Calculated properties

tetragonal TiCd in P4/nmm (+2% biaxial strain in the (001) plane) was studied in DFT-r2SCAN (remark: doubtful), where its elastic strain energy equals 7.068 meV/atom.

Within SevenNet-0 (machine-learned potential), B1 cadmium oxide (+1.5% biaxial strain in the (111) plane, other dimensions held) is found to have a min. optical phonon freq. at Γ (imag. as negative) of 210.5 1/cm.

cubic B<sub>4</sub>AsN<sub>3</sub> in P-43m was studied in DFT (LDA), where its volume equals 7.5 A^3/atom.

Within DFT-r2SCAN, L12 Pt<sub>3</sub>Sn is found to have a mean density of states in a window of roughly ±0.2 eV centred on E<sub>F</sub> of 0.274 states/eV per atom and an average Fermi velocity of 3.291 10⁵ m/s.

Experimentally, ZnSe (F-43m) has a band gap of 2.67 eV (cubic, 300 K). ZnSe (zinc selenide) was studied in DFT-PBE, where its calculated electronic band gap equals 1.16 eV.

Experiment gives unstrained GeO2 (P42/mnm) a volume of 9.26 Å³/atom (diffraction). Within rigid-ion Morse (force field), rutile GeO2 in P42/mnm (+1.5% biaxial strain in the (100) plane) is found to have a volume of 9.6 A^3/atom.

cubic SrPb<sub>3</sub>Te<sub>4</sub> in Pm-3m was studied in DFT-PBEsol (remark: doubtful), where its ε<sub>∞</sub> (isotropic average) equals 21.83 and its n<sub>avg</sub> (long-wavelength limit, mean over directions) equals 4.673.

tetragonal GePbC<sub>2</sub> in P-4m2 was studied in PET-MAD-S 1.6+D3(BJ) (machine-learned potential), where its elastic stiffness constant C<sub>44</sub> equals 108.4 GPa, its ν<sub>H</sub> equals 0.232, its longitudinal wave speed c<sub>L</sub> in a polycrystal equals 5.372 km/s, its isotropic aggregate V<sub>S</sub> equals 3.172 km/s and its Debye temperature Θ<sub>D</sub> from the average sound velocity equals 425.2 K.